Calculated properties

rev-vdW-DF2 predicts that a two-dimensional structure of PdPtS4 (P2/m, No. 10) (2-layer) has an energy of cleavage of 0.45 J/m2.
DFT (PBEsol) predicts that a (010) slab of Fe2GeS2Se (Pc, No. 7) (t_film = 16.9 Å) (remark: doubtful) has a surface energy γ of 1.40 J/m2.
r2SCAN meta-GGA gives ordered CdSi0.5Ge0.5As2 (I-4, No. 82) a formation enthalpy of -0.18 eV/atom.
PBEsol+D3 predicts that a substitutional Sb impurity in S (P3121, No. 152) (site fraction 1/27) has a total magnetization of the cell of 1 μB and a maximum site-projected spin moment of 0.288 μB.
WC predicts that ordered Sn0.5Si0.5C (P63mc, No. 186) (remark: doubtful: it includes the strain energy of another functional's geometry) has a formation enthalpy of 0.40 eV/atom.
HSEsol gives a (110) slab of zinc blende CdS (F-43m, No. 216) (t_film = 12.4 Å) an IP of 6.70 eV. Experiment gives CdS (phase not stated) an ionisation energy of 6.7 eV (single crystal, (110) face, 1x1 surface).
r2SCAN meta-GGA gives a substitutional Bi impurity at the Sb site in skutterudite FeSb3 (site fraction 1/24) a density of states within about 0.4 eV of the Fermi energy of 0.455 states/eV per atom, a spin polarisation near the Fermi level of -76.45 %, a total magnetization of the cell of 7.989 μB and a maximum site-projected spin moment of 1.337 μB.
WC predicts that a (001) slab of fcc Zr (t_film = 11.2 Å) has a calculated bandgap of 0.00 eV. As measured, bulk Zr (phase not stated) has a band gap of 0 eV (a metal, no gap).
DFT (PBE) gives a (10-10) slab of GaSn (P63/mmc, No. 194) (t_film = 11.5 Å) a surface energy γ of 0.43 J/m2.
SevenNet-l3i5 (machine-learned potential) predicts that HgTe (F-43m) has an atomic volume of 36.9 Å^3/atom. In experiments on it, the volume is 33.50 Å³/atom (diffraction).
PET-MAD-S 1.6 (machine-learned potential) gives the (111) surface of Ag3Zn (Pm-3m) (6.9 Å film) a surface energy γ of 0.90 J/m2.
DFT (PBEsol) predicts that H4Na2Pd (I4/mmm, No. 139) has a lattice parameter a of 5.253 angstrom, a c-axis length of 6.528 angstrom, a D_calc of 2.884 g/cm³, an average nearest-neighbor distance of 1.883 angstrom and a mean separation ⟨d⟩ between sodium and its 8 closest neighbors of 2.482 angstrom.
r2SCAN meta-GGA gives a neutral Mg-on-Al antisite in MgInAlO4 (R3m) (28-atom cell, from the pure elements) (remark: doubtful: it includes the strain energy of another functional's geometry) a formation energy of 3.34 eV.
r2SCAN meta-GGA predicts that a neutral Pt antisite on the Si site (site 4 of 4) in Pt3Si4Zr (Pm, No. 6) (32-site supercell) has a density of states within about 0.4 eV of the Fermi energy of 0.373 states/eV per atom.
DFT-LDA predicts that Sn3ZnO4 (I4mm) has a formation enthalpy of -1.33 eV/atom.
HSE06@PBE predicts that a two-dimensional structure of Bi4S8Sb2Te has an EA of 4.90 eV.
rev-vdW-DF2 predicts that a (010) slab of C3Nb2Ta (Immm, No. 71) (t_film = 4.4 Å) (remark: doubtful: it includes the strain energy of another functional's geometry) has a surface energy γ of 2.00 J/m2.
PBE+D3(BJ) gives HfNBr (Pmmn) an atomic volume of 21.1 Å^3/atom. Experiment gives HfNBr (Pmmn) a volume of 21.12 Å³/atom (diffraction).
DFT-LDA predicts that a substitutional Ag impurity at the Cd site (site 2 of 3) in Cd3Mg2O6Zn (Cm, No. 8) (site fraction 1/6) has a calculated width of the largest electronic gap close to E_F of 0.260 eV and a calculated E_LUMO − E_HOMO of 0.000 eV.
SevenNet-0 (machine-learned potential) predicts that SrCaPt2Cd (Imm2) has a lowest optical phonon frequency at Γ (imaginary shown as negative) of 58.64 1/cm.
PBE+D3(BJ) gives HfPtSe6Sn (P3m1, No. 156) a lattice parameter a of 3.768 angstrom and a c-axis length of 17.02 angstrom.
revPBE predicts that a (110) slab of CsCl-type AlNi (t_film = 8.2 Å) has a work function φ of 4.66 eV. When it is measured, the work function is 4.81 eV (CsCl structure (B2), (110) face, photoemission low-energy cutoff).
rev-vdW-DF2 gives Ta2Te (P4/nmm, No. 129) a density of states within about 0.2 eV of the Fermi energy of 0.689 states/eV per atom.
MACE-MPA-0 (machine-learned potential) predicts that NiPd (C2/m, No. 12) has a G_H of 51.44 GPa, a VRH Young's modulus of 140.1 GPa, a ν_H of 0.361, a longitudinal sound speed in the polycrystalline material of 4.792 km/s, an aggregate shear-wave velocity V_S of 2.233 km/s and a Debye temperature derived from elastic moduli of 316.0 K.